Computed values

SCAN run on fcc aluminum finished: density of states within about 0.4 eV of the Fermi energy = 0.396 states/eV per atom, polarization-averaged intraband plasma energy = 12.54 eV, (ρλ)_avg over directions = 5.031 10⁻¹⁶ Ω m²; vs experiment: plasma energy 14.8 eV, product of resistivity and mean free path 7.6 10⁻¹⁶ Ω m² (single crystal, by Fuchs' model, residual resistivity against thickness)
GGA-PBEsol run on intermetallic Fe2CoPd [#123], point defect Cu_Co, 25% Cu-doped finished: density of states within about 0.4 eV of the Fermi energy = 0.843 states/eV per atom, spin polarization around the Fermi energy = -60.01 %, total magnetization of the cell = 28.91 μB, largest local magnetic moment (spin contribution) = 2.828 μB
r²SCAN+rVV10 run on strontium iridium phosphide (SrIrP) [#198], point defect V_Ir^{0}, periodic cell with 24 atoms finished: density of states within about 0.4 eV of the Fermi energy = 0.288 states/eV per atom
GGA-PBEsol run on Ta [Im-3m] finished: density of states within about 0.4 eV of the Fermi energy = 1.247 states/eV per atom
revTPSS run on hafnium tungsten oxide (HfWO4) [#7] finished: density of states within about 0.4 eV of the Fermi energy = 0.355 states/eV per atom
GGA-PBEsol run on intermetallic RbKSr6 [#187] finished: density of states within about 0.4 eV of the Fermi energy = 1.159 states/eV per atom
GGA-PBEsol run on lanthanum bismuth antimonide (La4BiSb) [#107] finished: density of states within about 0.4 eV of the Fermi energy = 1.206 states/eV per atom
WC run on PbSiGe2 [R3m], Sb substituting for Ge (next to 1 Pb and 3 Si), 1 in 14 finished: density of states within about 0.4 eV of the Fermi energy = 0.221 states/eV per atom
WC run on intermetallic Ni3Fe [#123], at a (001) biaxial strain of +2.4% finished: density of states within about 0.4 eV of the Fermi energy = 0.827 states/eV per atom, spin polarization around the Fermi energy = -58.97 %, largest local magnetic moment (spin contribution) = 2.893 μB; vs experiment: unstrained Ni3Fe (phase not stated): ordered moment 2.97 μB (for Fe, ordered alloy, order about 0.9 assumed, neutron diffraction)
GGA-PBEsol run on Si6C5Ge [#25], point defect V_C^{0} (site 1 of 3), periodic cell with 48 atoms finished: density of states within about 0.4 eV of the Fermi energy = 0.122 states/eV per atom
GGA-PBEsol run on InGaSbAs [P3m1], Se substituting for Sb, 25% Se finished: density of states within about 0.4 eV of the Fermi energy = 0.201 states/eV per atom
DFT-LDA run on zirconium molybdenum sulfide (ZrMoS4) [#187] finished: density of states within about 0.4 eV of the Fermi energy = 0.206 states/eV per atom